Computed values

Formula; Symmetry; Case; Method; Result; experiment
monoclinic NiCu5; C2/m, no. 12; -; r²SCAN; "lattice constant a 4.333 Å; lattice constant b 7.581 Å; lattice constant c 4.327 Å; density 9.284 g/cm³; mean distance to the nearest neighbour 2.502 Å; mean distance from Ni to its 12 nearest neighbours 2.511 Å"; -
orthorhombic MgCd2S3; Cmc21, no. 36; -; r²SCAN; "lattice constant a 12.34 Å; lattice constant b 7.123 Å; lattice constant c 6.674 Å; density 3.911 g/cm³; mean distance to the nearest neighbour 2.479 Å"; -
cubic Ba2AlNbO6; Fm-3m, no. 225; -; r²SCAN; "lattice constant a 7.976 Å; density 6.422 g/cm³; mean distance to the nearest neighbour 2.148 Å; shortest distance from Al to its first shell of neighbours 1.975 Å; longest distance from Al to its first shell of neighbours 1.975 Å"; -
Ba2La2O2S3; C2/m; -; r²SCAN; "lattice constant a 13.85 Å; lattice constant b 4.227 Å; lattice constant c 9.795 Å; density 4.804 g/cm³; mean distance to the nearest neighbour 2.518 Å; β of the conventional cell 124.8 °"; -
Al5P2As3; I-4m2; +1% biaxial strain in the (110) plane; r²SCAN; "lattice constant a 3.961 Å; lattice constant c 28.23 Å; density 3.162 g/cm³; mean distance to the nearest neighbour 2.427 Å; shortest distance from Al to its first shell of neighbours 2.399 Å; longest distance from Al to its first shell of neighbours 2.455 Å"; -
monoclinic Zr2PbGeS6Se2; Cm, no. 8; under 1.5 GPa; r2SCAN+D3(BJ); "lattice constant a 13.72 Å; lattice constant b 3.667 Å; lattice constant c 10.71 Å; density 5.008 g/cm³; mean distance to the nearest neighbour 2.380 Å; shortest distance from Ge to its first shell of neighbours 2.362 Å"; -
rhombohedral Ni3C; R-3c, no. 167; (0001) in-plane biaxial strain of +1.2%; r²SCAN; "lattice constant a 4.605 Å; lattice constant c 12.65 Å; density 8.062 g/cm³; mean distance to the nearest neighbour 1.872 Å; shortest distance from Ni to its first shell of neighbours 1.872 Å; longest distance from Ni to its first shell of neighbours 1.872 Å"; "unstrained Ni3C (R-3c): a = 4.553, c = 12.92 Å; unstrained Ni3C (trigonal, R-3c): density 7.957 g/cm³"
tetragonal YAg3P; P4mm, no. 99; -; r²SCAN; "lattice constant a 3.950 Å; lattice constant c 6.324 Å; density 7.462 g/cm³; mean distance to the nearest neighbour 2.672 Å; mean distance from Ag to its nearest neighbour 2.661 Å"; -
monoclinic Al2SSe2; Cc, no. 9; (010) in-plane biaxial strain of -1%; r²SCAN; "lattice constant a 11.54 Å; lattice constant b 6.681 Å; lattice constant c 7.288 Å; density 3.373 g/cm³; mean distance to the nearest neighbour 2.278 Å; shortest distance from Se to its first shell of neighbours 2.415 Å"; -
Sr2TeF2; I4/mmm; -; r²SCAN; "lattice constant a 4.165 Å; lattice constant c 13.20 Å; density 4.945 g/cm³; mean distance to the nearest neighbour 2.697 Å"; -
cinnabar-type CdTe; -; -; PBEsol; "lattice constant a 4.523 Å; lattice constant c 10.26 Å; density 6.576 g/cm³; mean distance to the nearest neighbour 2.833 Å; shortest distance from Cd to its first shell of neighbours 2.833 Å; longest distance from Cd to its first shell of neighbours 2.838 Å"; CdTe (cubic, F-43m): density 5.86 g/cm³
Ag3PS4; P-43m; +1% biaxial strain in the (111) plane; HSE06; "lattice constant a 5.637 Å; density 4.477 g/cm³; mean distance to the nearest neighbour 2.252 Å; shortest distance from Ag to its first shell of neighbours 2.572 Å; longest distance from Ag to its first shell of neighbours 2.609 Å; strain normal to the (111) plane -1.097 %"; -
orthorhombic MoWGe4; Cmmm, no. 65; -; r²SCAN; "lattice constant a 4.696 Å; lattice constant b 8.184 Å; lattice constant c 4.698 Å; density 10.49 g/cm³; mean distance to the nearest neighbour 2.666 Å; shortest distance from Mo to its first shell of neighbours 2.696 Å"; -
tetragonal KAuH3; I4/mmm, no. 139; -; HSE06; "lattice constant a 5.960 Å; lattice constant c 8.569 Å; density 5.218 g/cm³; mean distance to the nearest neighbour 1.924 Å; mean distance from Au to its 2 nearest neighbours 1.652 Å"; -
cubic ZrC; -; uniaxial [111] strain of -2%; r²SCAN; "lattice constant a 4.694 Å; density 6.633 g/cm³; mean distance to the nearest neighbour 2.347 Å; shortest distance from C to its first shell of neighbours 2.347 Å; longest distance from C to its first shell of neighbours 2.347 Å; mean transverse strain 0.434 %"; "unstrained ZrC (Fm-3m): a = 4.7 Å; unstrained ZrC (fcc, Fm-3m): density 6.46 g/cm³"
monoclinic LaSe2; C2/m, no. 12; -; r²SCAN; "lattice constant a 8.395 Å; lattice constant b 5.394 Å; lattice constant c 7.998 Å; density 5.517 g/cm³; mean distance to the nearest neighbour 2.821 Å; β of the conventional cell 99.34 °"; -
Fe2Co; P-3m1; -3% biaxial strain in the (0001) plane; r²SCAN; "lattice constant a 3.889 Å; lattice constant c 5.019 Å; density 8.620 g/cm³; mean distance to the nearest neighbour 2.395 Å; shortest distance from Fe to its first shell of neighbours 2.395 Å; longest distance from Fe to its first shell of neighbours 2.514 Å"; -
Cs2SnHgBr6; R-3; -; PBEsol; "lattice constant a 8.000 Å; lattice constant c 19.33 Å; density 4.949 g/cm³; mean distance to the nearest neighbour 2.988 Å"; -
orthorhombic MgZr3N; Pmmm, no. 47; uniaxial [100] strain of -3.6%; r²SCAN; "lattice constant a 3.210 Å; lattice constant b 4.464 Å; lattice constant c 6.522 Å; density 5.543 g/cm³; mean distance to the nearest neighbour 2.424 Å; shortest distance from N to its first shell of neighbours 2.225 Å"; -
trigonal Te; P3121, no. 152; -; HSE06; "lattice constant a 4.670 Å; lattice constant c 5.802 Å; density 5.800 g/cm³; mean distance to the nearest neighbour 2.794 Å; shortest distance from Te to its first shell of neighbours 2.794 Å; longest distance from Te to its first shell of neighbours 2.794 Å"; a = 4.457, c = 5.929 Å (hexagonal (A8), 293 K), density 6.24 g/cm³ (hexagonal-rhombohedral, 293 K)
tetragonal AgGa3As2Se2; P-4m2, no. 115; (110) in-plane biaxial strain of +1.2%; HSE06; "lattice constant a 4.006 Å; lattice constant c 12.14 Å; density 5.326 g/cm³; mean distance to the nearest neighbour 2.488 Å; shortest distance from Se to its first shell of neighbours 2.461 Å; longest distance from Se to its first shell of neighbours 2.680 Å"; -
Hf2MnPd; Fm-3m; -; PBEsol; "lattice constant a 6.403 Å; density 13.11 g/cm³; mean distance to the nearest neighbour 2.773 Å"; -
trigonal TaWS3Te; P3m1, no. 156; uniaxial [1-100] strain of +1%; r2SCAN+D3(BJ); "lattice constant a 3.357 Å; lattice constant c 12.63 Å; density 7.981 g/cm³; mean distance to the nearest neighbour 2.490 Å; shortest distance from Ta to its first shell of neighbours 2.466 Å; longest distance from Ta to its first shell of neighbours 2.480 Å"; -
FeB-type TiB; -; -; r²SCAN; "lattice constant a 6.112 Å; lattice constant b 3.050 Å; lattice constant c 4.561 Å; density 4.585 g/cm³; mean distance to the nearest neighbour 2.082 Å"; a = 6.14, c = 4.57 Å (polycrystal, Debye-Scherrer X-ray powder diffraction, on the paper's own axes), density 4.56 g/cm³ (orthorhombic, theoretical (X-ray) density)